DFT results

orthorhombic La2Pd5Al3 [Ibam]; r2SCAN; imaginary part of the interband dielectric function at 3 eV 9.4; imaginary part of the interband dielectric function at 5 eV 6.2
monoclinic C6H5NO2S3 [P21/c]; r2SCAN+rVV10; Bader volume averaged over C sites 8.3 Å³; Bader volume averaged over H sites 6.4 Å³; Bader volume averaged over O sites 18.1 Å³; Bader volume averaged over N sites 10.7 Å³; Bader volume averaged over S sites 24.0 Å³
Ba2Cu2ThS5 [C2/m]; HSE06; calculated band gap 1.7 eV [lab value: band gap 1.86 eV (single crystal, single-crystal optical measurement)]
orthorhombic TiV14W [Cmmm]; r2SCAN; plasma frequency ωp 5.09 eV; vF,rms 3.15 ×10⁵ m/s; product of resistivity and mean free path 6.71 ×10⁻¹⁶ Ω m²; lowest plasma frequency ωp 4.25 eV; maximum plasma frequency 6.13 eV; ρ × λ (best axis) 4.58 ×10⁻¹⁶ Ω m²
tetragonal SrZrO2S [P4mm]; r2SCAN; energy above hull (E_hull) 103 meV per atom; E_coh per atom 6.35 eV atom⁻¹; density ρ 4.36 g/cc
monoclinic Tm2CuB4O10 [P21/c]; r2SCAN; mh at 5° to [100] 27 m_e; b-axis hole effective mass 35 m_e
tetragonal ScHfZnAl [P4mm]; r2SCAN; reflectivity at 450 nm 57 %; reflectivity at 550 nm 57 %; reflectivity at 633 nm 57 %; reflectivity at 650 nm 58 %
orthorhombic CsNpBr4 [Cmcm]; r2SCAN+U; formation enthalpy -2.0 eV atom⁻¹
rhombohedral Hf2CrFe3 [R-3m]; r2SCAN; shear modulus 78.4 GPa; E 199 GPa; Poisson's ratio 0.27; density ρ 11 g/cc; modulus of hydrostatic compression 144 GPa; universal elastic anisotropy index 0.13
monoclinic Si2Te3S [Cm]; r2SCAN+rVV10; normalized first moment of the occupied S 3p projected density of states about the VBM -3.41 eV
rhombohedral K4NiBr6 [R-3c]; r2SCAN+U+rVV10; Weiss temperature -4.1 K
orthorhombic LaYNi4In2 [Pmm2]; r2SCAN; mean Bader charge on lanthanum atoms 1.28 e; mean Bader charge on yttrium atoms 1.63 e; mean Bader charge on nickel atoms -0.52 e; mean Bader charge on indium atoms -0.41 e
monoclinic C12H14N2NiO4 [C2/c]; r2SCAN+rVV10; separation of the two highest valence bands in the VBM spin channel 0.02 eV
monoclinic ScOF [P21/c]; r2SCAN; energy separation ΔE to the next valence band 0.00 eV
orthorhombic BaMgTaN3 [Cmcm]; r2SCAN; energy above hull (E_hull) 1 meV per atom; E_coh per atom 5.67 eV atom⁻¹; density ρ 7.26 g/cc; spin-orbit-corrected formation energy per atom -1.319 eV atom⁻¹
rhombohedral ScTaMn4 [R3m]; r2SCAN; imaginary part of the interband dielectric function at 0.5 eV 53; imaginary part of the interband dielectric function at 0.75 eV 43; imaginary part of the interband dielectric function at 1 eV 41; imaginary part of the interband dielectric function at 1.25 eV 35; imaginary part of the interband dielectric function at 1.5 eV 31; imaginary part of the interband dielectric function at 2 eV 26
Mg3ZnO4 [P-43m]; r2SCAN shifted to the HSE06 gap; n(0) 1.71; ion-clamped dielectric constant 2.92; index of refraction at 589 nm 1.74; V-number 35; direct absorption onset at α = 1 μm⁻¹ 4.46 eV; calculated absorption onset relative to the band gap 0.00 eV
hexagonal Pu2Ni17 [P63/mmc]; r2SCAN; Ni–Ni nearest-neighbor distance 2.34 Å; shortest Pu–Ni distance 2.80 Å
triclinic C10H22MnN4O16P4 [P-1]; r2SCAN+U+rVV10 shifted to the HSE06 gap; index of refraction at 35° to the a-axis for a wavelength of 589 nm 1.57; refractive index at 589 nm at 31° to the c axis 1.68; refractive index for 589 nm light polarised at an angle of 45° to the b-axis 1.71
monoclinic NaAlSi3O8 [Pc]; r2SCAN; atomic volume 13 Å3/atom [lab value: NaAlSi3O8 (P-1): volume 12.77 Å³/atom (diffraction)]
tetragonal MnPd7P2 [I4/mmm]; r2SCAN; ρλ product along the least favorable axis 16.0 ×10⁻¹⁶ Ω m²; spin polarization of the current 12 %
tetragonal BaAgTeBr [P4/nmm]; r2SCAN+rVV10; electron effective mass mn* (density of states) 0.36 m_e; effective density of states in the conduction band at 300 K 5.5e+18 per cm³; energy difference between the first and second conduction bands 0.86 eV; hole effective mass 0.90 m_e; density of states effective mass of holes 0.96 m_e; Nv at 300 K 2.4e+19 per cm³
cubic InCr4S8 [F-43m]; r2SCAN; Bader volume averaged over In sites 18.5 Å³; Bader volume averaged over Cr sites 9.7 Å³; Bader volume averaged over S sites 24.8 Å³
TlCoSbF6 [P3]; HSE06; calculated minimum vertical gap between the valence and conduction bands 4.84 eV; calculated Eg^SOC 4.79 eV
hexagonal YNi6Ge4 [P-6m2]; r2SCAN; number of 4p electrons per germanium atom in filled states 3.1; DOS-weighted average of E − EF over occupied Ge 4p states -4.23 eV
monoclinic Co2Ni2Ir5 [C2/m]; r2SCAN; number of 3d electrons per cobalt atom in filled states 7.6; DOS-weighted average of E − EF over occupied Co 3d states -2.81 eV; number of 3d electrons per nickel atom in filled states 8.7; DOS-weighted average of E − EF over occupied Ni 3d states -2.24 eV; number of 5d electrons per iridium atom in filled states 7.9; DOS-weighted average of E − EF over occupied Ir 5d states -3.74 eV
orthorhombic Na2MgRhF8 [Cmmm]; r2SCAN; calculated band gap 0.4 eV
orthorhombic Nb2MnRh3 [Cmmm]; r2SCAN; Bader volume averaged over Nb sites 13.2 Å³; Bader volume averaged over Mn sites 11.3 Å³; Bader volume averaged over Rh sites 17.5 Å³
TiNbGeC [P-6m2]; r2SCAN; Bader volume averaged over Ti sites 9.3 Å³; Bader volume averaged over Nb sites 13.1 Å³; Bader volume averaged over Ge sites 20.6 Å³; Bader volume averaged over C sites 12.2 Å³
tetragonal CaIr4Ga6 [I-42m]; r2SCAN; volume-normalised absorption cross-section of a small spherical particle in water over 400–700 nm 20 μm²/μm³; volume-normalised absorption cross-section of a small spherical particle in water over 700–1350 nm 6.2 μm²/μm³
orthorhombic Fr2LiBr3 [Cmcm]; HSE06; calculated minimum vertical gap between the valence and conduction bands 5.25 eV; calculated Eg^SOC 5.03 eV; calculated min. direct gap (incl. SOC) 5.03 eV
monoclinic Ba2CaSn2Sb4 [C2/m]; r2SCAN+rVV10; L* (CIELAB colour) 72; CIELAB a* -3; b* coordinate in CIELAB colour space -6; C*ab 7